Computed values

According to PBE+D3(BJ), the (100) face of rubidium germanium trichloride (RbGeCl3) (space group P21/m) (slab thickness = 21.9 Å) has a theoretical E_gap of 3.7 eV. In the lab, bulk RbGeCl3 (P21/m) shows an optical gap of 3.9 eV (powder, UV-visible absorption edge).

According to rev-vdW-DF2, TaMoS2Se2 (space group Pm) has a theoretical E_gap of 0.0 eV.

According to HSE06@PBE, a two-dimensional structure of S1 Se1 Sn1 (space group Cm) (1 ML) has a theoretical E_gap of 1.6 eV. In experiments on S1 Se1 Sn1 (alloy, P-3m1), the band gap is 1.59 eV (nanostructure, diffuse reflectance).

According to r2SCAN+D3(BJ), a two-dimensional structure of antimony(III) selenide (Sb2Se3) (space group Pnma) (2L) has a theoretical E_gap of 1.0 eV. When bulk Sb2Se3 (Pnma) is measured, the band gap is 1.15 eV.

At the PBE0@PBE level, molybdic oxide-II shows a theoretical E_gap of 4.0 eV. As measured, MoO3 (Pnma) has a band gap of 3.1 eV (n-type).

At the PBE level, Al4 N3 P1 (space group P-43m) shows a theoretical E_gap of 0.0 eV.

At the PBE0@PBE level, the (11-20) face of lithium indate (LiInO2) (space group R-3m) (slab thickness = 6.4 Å) shows a theoretical E_gap of 3.8 eV. In experiments on LiInO2 (I41/amd), the optical gap is 4.0 eV (from a Tauc plot, at an unstated temperature, by diffuse reflectance, on a powder).

According to GLLB-SC, a two-dimensional structure of ordered GaTe0.5Se0.5 (space group R3m) (2L) has a theoretical E_gap of 1.7 eV. As measured, GaTe0.5Se0.5 (alloy, monoclinic, C2/m) has a band gap of 1.8 eV (nanostructure, photoluminescence).

At the r²SCAN level, a (11-20)-oriented ordered Ta0.5Nb0.5C surface (space group P-6m2) (slab thickness = 4.5 Å) shows a theoretical E_gap of 0.0 eV.

At the PBEsol level, C2 Fe3 (space group I4/mmm) shows a theoretical E_gap of 0.0 eV.

According to PBE, a sheet of Zr2Sn2S5Se3 has a theoretical E_gap of 0.0 eV.

At the PBEsol level, Al1 N3 Sc1 Y1 (space group Imm2) shows a theoretical E_gap of 0.4 eV.

According to HSE06+D3(BJ), K5AuAsP (space group P63mc) has a theoretical E_gap of 1.2 eV.

At the HSE03 level, Na2CO3 (space group P63/mmc) shows a theoretical E_gap of 4.9 eV.

At the PBE0@PBE level, a sheet of Sb2S3 (space group Pnma) (1 layer) shows a theoretical E_gap of 2.4 eV. In the lab, bulk Sb2S3 (Pnma) shows a band gap of 1.7 eV (0 K).

At the HSE06@PBE level, the (10-10) surface of 6H-ZnS (space group P63mc) (10.9 Å film) shows a theoretical E_gap of 2.1 eV. As measured, bulk ZnS (6H, P63mc) has a band gap of 3.84 eV.

According to PBEsol, the (11-20) surface of InScZnO4 (space group R3m) (8.5 Å film) has a theoretical E_gap of 1.9 eV.

According to LDA, a two-dimensional structure of Bi1 Sb1 Se1 Te2 (space group P21/m) (1 ML) has a theoretical E_gap of 0.7 eV.

At the PBEsol level, a (11-20)-oriented ordered SnSe0.5Te0.5 surface (space group R-3m) (slab thickness = 10.8 Å) shows a theoretical E_gap of 0.0 eV.

According to HSE06, a sheet of 1T-HfSe2 (space group P-3m1) (1 layer) has a theoretical E_gap of 1.2 eV. Experiment gives bulk HfSe2 (1T octahedral layered, P-3m1) a band gap of 1.13 eV.

At the GFN1-xTB (tight binding) level, TiMo2SnS8 (space group C2/m) shows a theoretical E_gap of 0.0 eV.

According to HSE06@PBE, berlinite AlPO4 (space group P3121) has a theoretical E_gap of 7.5 eV. Experimentally, AlPO4 (phase not stated) has an optical gap of 8.1 eV.

At the r2SCAN+rVV10 level, a two-dimensional structure of platinum disulphide (PtS2) (space group P-3m1) (3L) shows a theoretical E_gap of 0.7 eV. In the lab, PtS2 (1T layered, P-3m1) shows a band gap of 1.03 eV (few layers, film, 3.8 nm, 77 K, STS).

At the PBE level, a (11-20)-oriented Ag1 Al1 surface (space group P-6m2) (slab thickness = 4.5 Å) shows a theoretical E_gap of 0.0 eV.

According to PBEsol, a (11-20)-oriented Cd1 Pb1 surface (space group R-3m) (slab thickness = 6.8 Å) has a theoretical E_gap of 0.0 eV.

At the PBE level, a (100)-oriented Ag1 Bi1 Cl2 S1 surface (space group Cmcm) (slab thickness = 4.0 Å) shows a theoretical E_gap of 2.0 eV.

According to r2SCAN+rVV10, a two-dimensional structure of S1 Se5 Sn3 (space group Cm) (2L) has a theoretical E_gap of 1.1 eV. As measured, bulk S1 Se5 Sn3 (alloy, P-3m1) has an optical gap of 1.41 eV (300 K, piezoreflectance).

According to HSE06@PBE, ordered Al1.5Ga0.5O3 (space group Cm) has a theoretical E_gap of 5.4 eV. Experimentally, Al1.5Ga0.5O3 (alloy, R-3c) has a band gap of 7.88 eV (film, XPS energy-loss onset).

At the PBE0@PBE level, ordered Si0.5Ge0.5O2 (space group P21) shows a theoretical E_gap of 7.2 eV.

At the PBE level, a (11-20)-oriented C1 Hf1 N1 Zr1 surface (space group R3m) (slab thickness = 4.9 Å) shows a theoretical E_gap of 0.0 eV.

At the PBE level, Fe1 Ga3 O6 (space group R3) shows a theoretical E_gap of 0.8 eV. In experiments on Ga1.5Fe0.5O3 (alloy, C2/m), the band gap is 2.78 eV (film, doped, optical transmission).

At the PBEsol level, In1 N6 Sc2 Y3 (space group P2/m) shows a theoretical E_gap of 0.5 eV.